DFT results

We ran GGA-PBEsol on Ca6Pd5Ag (space group Cmmm) and found that its compression modulus is 60 GPa.

We ran MACE-MPA-0 (machine-learned potential) on Zr6RuIn (space group R-3) and found that its compression modulus is 97 GPa.

When Ba2Pt6AlP (space group R-3m) is calculated with MACE-MPA-0 (machine-learned potential), the compression modulus is 102 GPa.

We ran MACE-MPA-0+D3(BJ) (machine-learned potential) on K2SiAs2 (space group Ibam) and found that its compression modulus is 33 GPa.

When TiVZn4 (space group P4/mmm) is calculated with MACE-MPA-0 (machine-learned potential), the compression modulus is 102 GPa.

We ran PET-OMat-S (machine-learned potential) on MnNi2O4 (space group Fd-3m) and found that its compression modulus is 149 GPa.

We ran HSE on Nb3WMo4 (space group P4/mmm) and found that its compression modulus is 253 GPa.

When K2LiAlH6 (space group Fm-3m) is calculated with AM05, the compression modulus is 30 GPa.

When Nb3CN2 (space group Immm) is calculated with PET-OMat-S (machine-learned potential), the compression modulus is 277 GPa.

When Ti2W2AlC3 (space group P63mc) is calculated with HSE, the compression modulus is 246 GPa.

Experiment gives ScF3 (Pm-3m) a bulk modulus of 61 GPa (290 K, neutron powder diffraction). We ran LDA on scandium fluoride (ScF3) (space group Pm-3m) and found that its compression modulus is 111 GPa.

We ran PET-OMAD-S (machine-learned potential) on La4Te2SeS (space group P2/m) and found that its compression modulus is 63 GPa.

When SnSi2GeSe8 (space group C2) is calculated with r²SCAN, the compression modulus is 20 GPa.

We ran r²SCAN on TaNbCr2Mo8 (space group C2/m) and found that its compression modulus is 252 GPa.

When TaTiPtAl3 (space group P63mc) is calculated with PET-OMat-S (machine-learned potential), the compression modulus is 153 GPa.

We ran PET-OMat-S+D3(BJ) (machine-learned potential) on SiSbSe3 (space group R-3) and found that its compression modulus is 31 GPa.

We ran HSE on LiSrSb (space group P4/nmm) and found that its compression modulus is 35 GPa.

We ran GGA-PBEsol on Pt2Ni5 (space group I4/mmm) and found that its compression modulus is 240 GPa.

When SrLaAgS2Te (space group Cmcm) is calculated with PET-OMat-S (machine-learned potential) (remark: doubtful: the cell is unstable against strain in DFT), the compression modulus is 32 GPa.

When Ba2RuO2Se2 (space group C2/m) is calculated with MACE-MPA-0 (machine-learned potential), the compression modulus is 46 GPa.

When SrPdAs (space group Cmcm) is calculated with r²SCAN, the compression modulus is 71 GPa.

We ran PET-OMat-S (machine-learned potential) on ZrTi3Co2Ni2Ge4 (space group Pm) and found that its compression modulus is 153 GPa.

We ran PET-OMat-S (machine-learned potential) on Mn2Fe3Al4 (space group P-3m1) and found that its compression modulus is 113 GPa.

We ran HSE on VHg2Ga (space group P4/mmm) and found that its compression modulus is 112 GPa.

We ran HSE on K2AgSb (space group Cmcm) and found that its compression modulus is 18 GPa.

We ran GGA-PBEsol on Sc3NiZn2 (space group P2/m) and found that its compression modulus is 93 GPa.

We ran PET-OMat-S (machine-learned potential) on MoGaO4 (space group I41md) and found that its compression modulus is 198 GPa.

We ran GGA-PBEsol on Au8Ga3Sn2 (space group C2/m) and found that its compression modulus is 88 GPa.

When ordered Cd0.75Zn0.25Se (space group I-42m) is calculated with r²SCAN, the compression modulus is 55 GPa.

When Zn7S3Se4 (space group Imm2) is calculated with MACE-MPA-0 (machine-learned potential), the compression modulus is 61 GPa.

When Sc4RhAu2Ag (space group R-3m) is calculated with GGA-PBEsol, the compression modulus is 117 GPa.

We ran GGA-PBEsol on Ga2SiSe (space group I-42d) and found that its compression modulus is 63 GPa.